First-principles data

| crystal | symmetry | system | theory | remark | result | experimental value |
|---|---|---|---|---|---|---|
| Cd$_{3}$S$_{2}$Te | I$\bar{4}$m2 | - | hybrid DFT (HSE06) | - | lattice constant a 4.334 Å; lattice constant c 18.21 Å; density 5.137 g/cm³; mean distance to the nearest neighbour 2.612 Å; mean distance from S to its 4 nearest neighbours 2.576 Å | - |
| InGa$_{2}$N$_{3}$ | P3m1 | +1.2% biaxial strain in the (0001) plane | DFT (r2SCAN) | - | lattice constant a 3.338 Å; lattice constant c 8.101 Å; density 6.293 g/cm³; mean distance to the nearest neighbour 1.978 Å; shortest distance from Ga to its first shell of neighbours 1.924 Å; longest distance from Ga to its first shell of neighbours 2.020 Å | - |
| MgCd$_{5}$ZnTe$_{7}$ | R3m | - | DFT (r2SCAN) | - | lattice constant a 4.581 Å; lattice constant c 78.73 Å; density 5.378 g/cm³; mean distance to the nearest neighbour 2.789 Å | - |
| InAl$_{3}$As$_{2}$Sb$_{2}$ | R3m | - | hybrid DFT (HSE06) | - | lattice constant a 4.266 Å; lattice constant c 41.83 Å; density 4.451 g/cm³; mean distance to the nearest neighbour 2.571 Å; shortest distance from As to its first shell of neighbours 2.454 Å; longest distance from As to its first shell of neighbours 2.654 Å | - |
| B7NP6 | I-4m2 | - | hybrid DFT (HSE06) | - | lattice constant a 3.117 Å; lattice constant c 30.76 Å; density 3.061 g/cm³; mean distance to the nearest neighbour 1.896 Å; shortest distance from P to its first shell of neighbours 1.928 Å; longest distance from P to its first shell of neighbours 1.936 Å | - |
| GaAl$_{5}$N$_{5}$P | P3m1 | +1% biaxial strain in the (0001) plane | DFT (PBEsol) | - | lattice constant a 3.242 Å; lattice constant c 15.76 Å; density 3.539 g/cm³; mean distance to the nearest neighbour 1.945 Å; shortest distance from P to its first shell of neighbours 2.211 Å; longest distance from P to its first shell of neighbours 2.385 Å | - |
| Mo2CrMn3 | R-3m | +0.5% biaxial strain in the (0001) plane | DFT (r2SCAN) | - | lattice constant a 4.762 Å; lattice constant c 11.35 Å; density 9.135 g/cm³; mean distance to the nearest neighbour 2.464 Å; shortest distance from Cr to its first shell of neighbours 2.338 Å; longest distance from Cr to its first shell of neighbours 2.338 Å | - |
| Al7P4Sb3 | R3m | - | DFT (r2SCAN) | - | lattice constant a 4.079 Å; lattice constant c 70.31 Å; density 3.335 g/cm³; mean distance to the nearest neighbour 2.445 Å | - |
| Te2Se | R3m | -2% biaxial strain in the (0001) plane | r2SCAN+D3(BJ) | - | lattice constant a 3.982 Å; lattice constant c 19.70 Å; density 6.152 g/cm³; mean distance to the nearest neighbour 2.880 Å; shortest distance from Te to its first shell of neighbours 2.826 Å; longest distance from Te to its first shell of neighbours 2.987 Å | - |
| zinc-blende GaN | F-43m | at 6 GPa | DFT (r2SCAN) | - | lattice constant a 4.463 Å; density 6.255 g/cm³; mean distance to the nearest neighbour 1.933 Å; shortest distance from N to its first shell of neighbours 1.933 Å; longest distance from N to its first shell of neighbours 1.933 Å; change in volume -2.835 % | GaN (cubic, F-43m) at ambient pressure: a = 4.5 Å; GaN (zincblende, F-43m) at ambient pressure: density = 6.095 g/cm³ |
| GaAsO$_{4}$ | C222$_{1}$ | - | DFT (r2SCAN) | - | lattice constant a 7.047 Å; lattice constant b 7.064 Å; lattice constant c 7.146 Å; density 3.896 g/cm³; mean distance to the nearest neighbour 1.708 Å; mean distance from Ga to its 4 nearest neighbours 1.831 Å | a = 7.059, b = 7.089, c = 7.098 Å (powder X-ray diffraction, on the paper's own axes); GaAsO4 (hexagonal, P3121): density = 4.2 g/cm³ |
| ScPd$_{4}$AlGa$_{2}$ | P4/mmm | - | DFT (r2SCAN) | doubtful: the k-mesh, or the interpolation on it, may be too coarse | lattice constant a 4.396 Å; lattice constant c 6.263 Å | - |
| 1T-PtTe$_{2}$ | - | +0.5% uniaxial strain along [11-20] | DFT (r2SCAN) | - | lattice constant a 4.047 Å; lattice constant c 5.498 Å; density 9.559 g/cm³; mean distance to the nearest neighbour 2.705 Å; shortest distance from Pt to its first shell of neighbours 2.705 Å; longest distance from Pt to its first shell of neighbours 2.710 Å | unstrained PtTe2 (CdI2 type, P-3m1): a = 4.018, c = 5.212 Å, density = 9.8 g/cm³ (single crystal, slightly Pt-deficient, trace S, hydrostatic weighing) |
| MgCu$_{2}$GeSe$_{4}$ | I$\bar{4}$2m | - | DFT (r2SCAN) | - | lattice constant a 5.720 Å; lattice constant c 11.06 Å; density 4.955 g/cm³; mean distance to the nearest neighbour 2.428 Å; mean distance from Se to its 4 nearest neighbours 2.452 Å | - |
| MgRhZn | I4mm | - | DFT (r2SCAN) | - | lattice constant a 3.138 Å; lattice constant c 9.065 Å; density 7.164 g/cm³; mean distance to the nearest neighbour 2.607 Å | - |
| MgZn$_{2}$S$_{3}$ | P3m1 | +0.5% biaxial strain in the (0001) plane | DFT (r2SCAN) | - | lattice constant a 3.887 Å; lattice constant c 9.472 Å; density 3.366 g/cm³; mean distance to the nearest neighbour 2.352 Å; shortest distance from Mg to its first shell of neighbours 2.405 Å; longest distance from Mg to its first shell of neighbours 2.450 Å | - |